compound & space group & system & functional & calculated bandgap [eV] & measured \\
\hline
SiC & P3m1 & - & HSE06 & 2.63 & SiC (phase not stated): band gap = 3.23 eV (one of several polytypes) \\
BaF2 (barium fluoride) & P4/nmm & -1% uniaxial strain parallel to [110] & DD-r2SCANH+SOC & 11.25 & unstrained BaF2 (Fm-3m): band gap = 10.6 eV (probably a direct gap, at 298 K, by two-photon absorption) \\
ordered Ga0.5In0.5P0.5As0.5 & Pmm2 & - & GW (G₀W₀@r2SCAN) & 1.14 & - \\
La2BiTe & Fddd & - & HSE06 & 0.00 & - \\
WRu5 & P-62m & - & AM05 & 0.00 & - \\
AlNiO3 & R3c & - & r2SCAN & 0.00 & - \\
ordered ZnS0.25Se0.5Te0.25 & I-42m & - & HSE06 & 2.34 & - \\
CBr2O4 & Pna2_1 & - & PBEsol & 2.03 & - \\
Y3Cu4Ge4 & Immm & - & HSE06 & 0.00 & - \\
Ba2CaB2O6 & R-3m & - & HSE06@PBE & 6.03 & - \\
ordered Ga0.75Al0.25P0.25As0.75 & P3m1 & +2% (10-10) biaxial strain, out-of-plane dimension fixed & B3PW91 & 1.78 & - \\
C12H10Cl2HgN2O4 & P-1 & - & LDA & 1.90 & - \\
CTe2 (carbon ditelluride) & Pbcn & P = 2 GPa & rev-vdW-DF2 & 0.00 & - \\
Lu4ZrSn3O14 & R-3m & at the lattice parameters of Lu4Sn3GeO14 & HSE06 & 5.02 & - \\
Ti5Fe4Ni & P4/mmm & - & PBEsol & 0.00 & - \\
RhLi7 & Fm-3m & under +2.25% shear between [001] and [110] & PBEsol & 0.00 & - \\
Lu2Br5 & P21/m & -3% uniaxial strain along [010] & rev-vdW-DF2 & 0.00 & - \\
6H-zinc sulfide & - & - & PBEsol & 2.11 & band gap = 3.84 eV (6H) \\
HfCr3C2N2 & C2/m & - & HSE06 & 0.00 & - \\
ordered Ba0.5Ca0.5Cu4P2 & C2/m & ε_biax = -0.75% in the (100) plane & HSE06 & 0.00 & - \\
hexagonal zirconium monoxide & - & - & HSE06 & 0.00 & - \\
Cd2Ge3 & C2/m & - & optB86b-vdW & 0.00 & - \\
VW3 & Immm & ε_biax = -0.8% in the (010) plane & AM05 & 0.00 & - \\
Ba4Zn2PNAs2 & Pm & ε_biax = -1.5% in the (001) plane & HSE06 & 1.08 & - \\